Ba1 La3 [P4/mmm, #123] / BEEF-vdW / volume per atom: 41.8 Å^3/atom
S1 Sb2 Zr2 [I4/mmm, #139] / DFT-PBEsol / volume per atom: 35.8 Å^3/atom
Cd1 Sn1 Te4 Zn2 [I-4, #82] / DFT-r2SCAN / volume per atom: 34.1 Å^3/atom
Cd3 Mg2 Te5 [Imm2, #44] / DFT-r2SCAN / volume per atom: 34.7 Å^3/atom
Sc3Cu2Zn3 [P-62m] / DFT-PBEsol / volume per atom: 16.7 Å^3/atom
monoclinic AlNbO4 [C2/m] / DFT-PBEsol / volume per atom: 11.8 Å^3/atom
Ca2 Cu1 Zn3 [R-3m, #166] / TPSS / volume per atom: 18.8 Å^3/atom
Mg1 S1 [P4$_{2}$/mnm, #136] / DFT-r2SCAN / volume per atom: 23.6 Å^3/atom; vs measured: Mg1 S1 (Fm-3m): volume = 17.61 Å³/atom (diffraction)
Cd4 S3 Se1 Te2 Zn2 [C2, #5], -3% biaxial strain parallel to (001) / Stillinger-Weber (force field) / volume per atom: 25.4 Å^3/atom
Ca1 Co4 Ge4 Sr1 [Cmmm, #65] / DFT-HSE06 / volume per atom: 16.5 Å^3/atom
Br4 In1 Na2 Tl1 [P2/m, #10], uniaxial strain ∥ [100]: +1.5% / MACE-MPA-0 (machine-learned potential) / volume per atom: 33.3 Å^3/atom
Al1 Li1 S2 [P-3m1, #164] / DFT-r2SCAN / volume per atom: 15.8 Å^3/atom